Computed values

| Compound | Symmetry | Case | Method | Remark | Result | experiment |
|---|---|---|---|---|---|---|
| Zr2Ir | I4/mcm | - | r2SCAN | - | cell parameter a 6.504 Å; lattice constant c 5.786 Å; density ρ 10.17 g/cm3; mean nearest-neighbour (NN) spacing 2.805 Å | a = 6.51 Å (polycrystal, powder X-ray diffraction) |
| RuNi3Cu4 | Cmm2 | - | PBEsol | - | maximum first-shell bond length around ruthenium 2.585 Å | - |
| Mg3NbIr4 | P4/mmm | - | mBEEF | - | calculated E_gap 0.00 eV | - |
| Mn2Ni4PtPd | Pmmm | (001) in-plane biaxial strain of +1.5% | r2SCAN | - | average DOS within approximately ±0.2 eV of the Fermi level 0.548 states/eV per atom; electron spin polarization in an energy window around EF -31.99 %; maximum atom-resolved spin moment 3.869 μ_B; strain energy 4.098 meV/atom; half-trace of the in-plane stress tensor (compression negative) 3.306 GPa | - |
| BaCuSO | Pmmm | - | MACE-MPA-0 (machine-learned potential) | - | bulk modulus 67 GPa | - |
| ZnS2C2Se6F6 | R-3 | - | rev-vdW-DF2 | - | atomic volume 20.1 Å^3/atom | - |
| ZrV2C2 | R-3m | - | r2SCAN | - | average DOS within approximately ±0.2 eV of the Fermi level 0.376 states/eV per atom | - |
| Al2Ga2N2PAs | Amm2 | Amm2 order with 67% unlike pairs | WC | doubtful: it includes the strain energy of another functional's geometry | total-energy difference E − E(ordered Cm) -2.431 meV/atom | - |
| Fe3B | Pnma | uniaxial strain ε = +1.5% along [001] | PBEsol | - | cell parameter a 5.221 Å; cell parameter along the b axis 6.492 Å; lattice constant c 4.385 Å; density ρ 7.971 g/cm3; mean nearest-neighbour (NN) spacing 2.046 Å; minimum distance from B to its nearest neighbors 2.029 Å | Fe3B (Pnma): a = 5.43, b = 6.66, c = 4.45 Å (polycrystal, X-ray and electron diffraction, on the paper's own axes); unstrained Fe3B (tetragonal, I-4): density = 7.3 g/cm³ |
| Ru4Al5Ge | Cmmm | - | vdW-DF-C09 | doubtful: it includes the strain energy of another functional's geometry | heat of formation -0.54 eV/atom | - |
| ZrNb2MoC4 | R-3m | - | PET-OMAD-S (machine-learned potential) | - | atomic volume 11.2 Å^3/atom | - |
| Co3Pt | P-6m2 | - | WC | - | magnetic moment 1.35 μB/atom | - |
| Cu3Ag | I4/mmm | - | PBEsol | - | average DOS within approximately ±0.2 eV of the Fermi level 0.291 states/eV per atom; mean Fermi velocity ⟨vF⟩ 10.83 10⁵ m/s | - |
| CdSbO2F | P21/m | uniaxial strain ε = -2% along [010] | r2SCAN+rVV10 | - | calculated E_gap 2.40 eV | - |
| VNO2F6 | Cmmm | - | HSE06+D3 | - | calculated E_gap 5.12 eV | - |
| Au2ZnGa3 | Pn-3m | - | optB88-vdW | - | atomic volume 19.8 Å^3/atom | - |
| ordered Cs0.5K1.5S | Fmmm | - | r2SCAN | - | heat of formation -1.23 eV/atom | - |
| wurtzite GaP | - | shear strain of +2.25% between the [1-100] and [11-20] directions | PBEsol | - | calculated E_gap 1.17 eV | GaP (P63mc): band gap = 2.19 eV (nanostructure, film, 10 K, photoluminescence excitation) |
| NiPdSi | P4/nmm | - | SevenNet-0 (machine-learned potential) | - | heat of formation -0.66 eV/atom | - |
| AgAlS2 | R3m | - | PBEsol | - | calculated Eg (direct) 1.740 eV | AgAlS2 (chalcopyrite, I-42d): band gap = 3.13 eV |
| La2YBiO4Te2 | Amm2 | - | r2SCAN | - | hole effective mass (harmonic mean over directions) 0.594 m_0; isotropic shear modulus μ (Hill approximation) 31.02 GPa; E_Hill 81.85 GPa; VRH Poisson's ratio 0.320; longitudinal sound velocity vl (polycrystalline) 4.071 km/s | - |
| TlAgMnSnBr6 | R3 | - | LDA | - | magnetic moment 0.50 μB/atom | - |
| ScTaRu | Pmmm | - | PET-OMat-S (machine-learned potential) | - | heat of formation -0.31 eV/atom | - |
| HfSn2S2Se4 | Cm | - | LC-ωPBE | - | calculated E_gap 5.76 eV | - |
| V2CrN | P63/mmc | cell parameters taken from Ti2CrN | r2SCAN | doubtful | mean nearest-neighbour (NN) spacing 2.240 Å; mean V-site bond distance (CN = 3) 2.033 Å | - |
| Bi2SO5 | P1 | at 7.5 gigapascals | vdW-DF-cx | - | atomic volume 12.7 Å^3/atom | - |
| TaSSe | - | freestanding sheet, uniaxially strained by +3% along a shortest lattice vector, transverse dimensions unchanged | r2SCAN | - | lowest q = 0 optical phonon frequency ν_opt (minus sign if imaginary) 155.8 cm⁻¹ | - |
| ordered Mg0.4Cd0.2Zn0.4Se | I-4m2 | - | HSE06 | - | calculated Eg (direct) 2.464 eV | - |
| ordered Ba1.5Sr0.5GeO3 | P-3m1 | - | PBEsol | - | electron effective mass 0.73 m_0 | - |
| W2Co3Cu | R-3m | - | PET-OMat-S (machine-learned potential) | - | lowest q = 0 optical phonon frequency ν_opt (minus sign if imaginary) -34.13 cm⁻¹ | - |
| Hf4NbC4 | I4/m | - | LDA (VWN) | - | average DOS within approximately ±0.2 eV of the Fermi level 0.425 states/eV per atom | - |
| wurtzite MgTe | P63mc | -3% uniaxial strain along [11-20] | HSE06+BSE | - | n(589 nm) with excitonic effects 2.776 | - |